{"compound": "Au2 U1", "space_group": "P6/mmm", "method": "GGA-PBEsol", "remark": "not the ground state; without LO-TO splitting", "highest phonon wavenumber at q = 0 (without LO–TO splitting) [1/cm]": 148}
{"compound": "PtNi8", "space_group": "I4/mmm", "method": "HSE", "net magnetization [Bohr magnetons per atom]": 0.81}
{"compound": "C4H4Cl2", "space_group": "P-1", "system": "at 4.5 GPa", "method": "HSE06+D3", "mean atomic volume [Å³/atom]": 10.7}
{"compound": "Fe2Ni9Pb", "space_group": "P4/mmm", "method": "r2SCAN+rVV10", "mean atomic volume [Å³/atom]": 11.6}
{"compound": "Na1 Nb1 S3", "space_group": "Amm2", "method": "GGA-PBEsol", "D_calc [g cm⁻³]": 3.192, "average nearest-neighbor distance [Å]": 2.418, "unit cell dimension a [Å]": 4.565, "length of lattice vector b [Å]": 6.924, "unit cell dimension c [Å]": 6.979, "mean Na-site bond distance (CN = 11) [Å]": 3.346}
{"compound": "MgHgZnSe3", "space_group": "Imm2", "system": "on the lattice of MgHgZnS3", "method": "HSE", "theoretical E_gap [eV]": 2.04}
{"compound": "Co1 Sc1 Ta1", "space_group": "P4/nbm", "method": "GGA-PBEsol", "remark": "without LO-TO splitting", "highest phonon wavenumber at q = 0 (without LO–TO splitting) [1/cm]": 274}
{"compound": "Fe5BSi2", "space_group": "I4/mcm", "method": "GGA-PBEsol", "vt (polycrystal) [km/s]": 4.107, "Debye temperature ΘD from the average sound velocity [K]": 630.5}
{"compound": "HfZrTiTe6", "space_group": "Cm", "method": "rev-vdW-DF2", "mean atomic volume [Å³/atom]": 28.8}
{"compound": "Al3 Eu1 Mg1", "space_group": "I-4m2", "method": "r²SCAN", "vt (polycrystal) [km/s]": 3.313, "Debye temperature ΘD from the average sound velocity [K]": 387.0}
{"compound": "Ba2 S5 Zr2", "space_group": "P4/mmm", "method": "SevenNet-0 (machine-learned potential)", "E_f [eV per atom]": -1.74}
{"compound": "alpha-Zn3P2", "space_group": "P42/nmc", "system": "+2.4% uniaxial strain along [001]", "method": "PET-OMat-S+D3(BJ) (machine-learned potential)", "mean atomic volume [Å³/atom]": 18.1, "experiment": "unstrained Zn3P2 (P42/nmc): volume = 18.59 Å³/atom (diffraction)"}
{"compound": "Ba1 Bi1 Cs1 Hg1", "space_group": "F-43m", "method": "GGA-PBEsol", "remark": "doubtful", "relative permittivity εr (electronic contribution, averaged over directions)": 19.84, "long-wavelength index of refraction (isotropic average)": 4.454}
{"compound": "As1 C2 Cu1 Mn4", "space_group": "P-6m2", "system": "on the lattice of Mn4AuC2As", "method": "HSE", "remark": "doubtful: a control may not isolate what it is meant to, or may not be quite as described", "DOS near EF (about ±0.2 eV) [states/eV per atom]": 0.327, "spin polarisation near the Fermi level [%]": 36.62, "largest single-site spin moment (m_max) [μ_B]": 3.782}
{"compound": "LiH4PCO3", "space_group": "P21/c", "system": "+1.2% uniaxial strain along [010]", "method": "r2SCANh", "theoretical smallest valence-to-conduction band gap at the same k-point [eV]": 7.553}
{"compound": "CoNi2InSb", "space_group": "P3m1", "system": "on the lattice of PdNi2InSb", "method": "r²SCAN", "second-order elastic constant C33 [GPa]": 162.9, "second-order elastic constant C44 [GPa]": 43.13, "Poisson's ratio (Voigt–Reuss–Hill average)": 0.306, "aggregate compressional wave velocity VP [km/s]": 4.314, "vt (polycrystal) [km/s]": 2.280, "Debye temperature ΘD from the average sound velocity [K]": 299.0}
{"compound": "Mg2Hg4SSe5", "space_group": "P3m1", "system": "-1% biaxial strain in the (0001) plane", "method": "HSE", "theoretical smallest valence-to-conduction band gap at the same k-point [eV]": 0.445}
{"compound": "Al2 As3 B4 N3", "space_group": "Amm2", "method": "rVV10", "mean atomic volume [Å³/atom]": 15.3}
{"compound": "La2CdZnSb2O2", "space_group": "P-4m2", "method": "BEEF-vdW", "theoretical smallest valence-to-conduction band gap at the same k-point [eV]": 0.397}
{"compound": "As2 Mn1 Sr1", "space_group": "I4/mmm", "system": "at 1.5 GPa", "method": "HSE", "largest single-site spin moment (m_max) [μ_B]": 3.899}
{"compound": "Re2 S4 Se2 Ti1", "space_group": "P3m1", "method": "rev-vdW-DF2", "E_f [eV per atom]": -0.58}
{"compound": "Cu3 In1 Se6", "space_group": "Cmmm", "method": "MACE-MPA-0 (machine-learned potential)", "Voigt–Reuss–Hill shear modulus [GPa]": 7.36, "isotropic Young's modulus in the Voigt–Reuss–Hill (VRH) scheme [GPa]": 21.23, "Poisson's ratio (Voigt–Reuss–Hill average)": 0.442, "aggregate compressional wave velocity VP [km/s]": 3.446, "vt (polycrystal) [km/s]": 1.115, "Debye temperature ΘD from the average sound velocity [K]": 135.2}
{"compound": "O", "space_group": "P4_2/mnm", "system": "at 1.5 GPa", "method": "ωB97X", "net magnetization [Bohr magnetons per atom]": 1.00}
{"compound": "As4 Ga1 In4 P1", "space_group": "Imm2", "method": "r²SCAN", "vt (polycrystal) [km/s]": 2.471, "Debye temperature ΘD from the average sound velocity [K]": 274.0}
{"compound": "Au5 Ga3", "space_group": "P4/mmm", "method": "r2SCAN-L", "DOS near EF (about ±0.2 eV) [states/eV per atom]": 0.307}
{"compound": "As1 Sc5 Se4", "space_group": "Immm", "method": "r²SCAN", "E_f [eV per atom]": -1.81}
{"compound": "Ga7 N1 P6", "space_group": "I-4m2", "method": "r²SCAN", "mean atomic volume [Å³/atom]": 18.8}
{"compound": "InB2", "space_group": "P6/mmm", "method": "GGA-PBEsol", "E_f [eV per atom]": 0.52}
{"compound": "C18H4I4N4S4", "space_group": "P-1", "system": "at 4 GPa", "method": "HSE", "theoretical smallest valence-to-conduction band gap at the same k-point [eV]": 1.904}
{"compound": "Hf1 Nb1 Sn1 Ti1", "space_group": "P4mm", "system": "+1.6% biaxial strain in the (001) plane", "method": "HISS", "theoretical E_gap [eV]": 0.00}
{"compound": "ZrGeO4", "space_group": "I41/a", "system": "+2.25% shear strain between [100] and [001]", "method": "GGA-PBEsol", "remark": "doubtful", "hole eff. mass (directional harmonic avg.) [m_0]": 1.429}
{"compound": "Mn2 Ni3 Pt2", "space_group": "Cmmm", "method": "PBEsol+DMFT", "largest long-lived d-shell local moment in the paramagnetic state [μ_B]": 3.751, "instantaneous d-shell moment (maximum over sites) [μ_B]": 3.878}